Calculated properties

Compound  Space group  Theory  Remark  Calculated Eg [eV]  expt.
ZnLiN  F-43m, cubic  r²SCAN  -  1.02  band gap = 1.98 eV (photoacoustic spectroscopy)
AlNaS2  Pmc21, orthorhombic  HSEsol  -  3.55  -
Hg3Te2Cl2  I213, cubic  HSE  -  2.82  band gap = 3.0 eV
MgH(BH4)  I-4  DD-RSH-CAM  -  9.10  -
Ba4HfTi3O12  R3m  r2SCANh  -  3.95  -
AuGdGe  P63mc, hexagonal  r²SCAN  -  0.00  -
NbAgRb2Se4  Fddd, orthorhombic  HSE  -  2.61  -
Bi5MgPr3  P63/mcm, hexagonal  r²SCAN  4f levels left out  0.00  -